Simulation summary

r2SCAN meta-GGA gives MnFe7 [Fm-3m] (remark: doubtful: two programs disagree under PBEsol) a mean atomic volume of 12.5 A^3/atom.

DFT (PBEsol) gives Mn2CoGa [P4mm] (remark: doubtful; without LO-TO splitting) a highest phonon wavenumber at q = 0 (without LO–TO splitting) of 277 1/cm.

HSE06 hybrid DFT predicts that Ag2GaAl2 [P-3m1] has a mean atomic volume of 18.2 A^3/atom.

GW (G₀W₀@PBE) predicts that PtSi [Pm-3m, No. 221] (on the lattice of RuSi) has a theoretical band gap of 0.00 eV. As measured, unstrained PtSi (phase not stated) has a band gap of 0 eV (metallic, no gap).

HSE06 hybrid DFT predicts that SnCd4SeTe4 [R3m] has a theoretical smallest direct gap of 1.133 eV.

MACE-MPA-0+D3(BJ) (machine-learned potential) predicts that kesterite Cu2GeS4Zn has a lowest ω_opt(Γ) (< 0 if imaginary) of 76.93 1/cm.

r2SCAN meta-GGA gives scheelite-type LuVO4 [I41/a] an ε_s of 15.9.

rigid-ion Morse (force field) predicts that high-pressure clinoenstatite (MgSiO3) [C2/c] (-1.5% biaxial strain in the (001) plane) has a mean atomic volume of 10.8 A^3/atom. When unstrained MgSiO3 (Pbca) is measured, the volume is 10.43 Å³/atom (diffraction).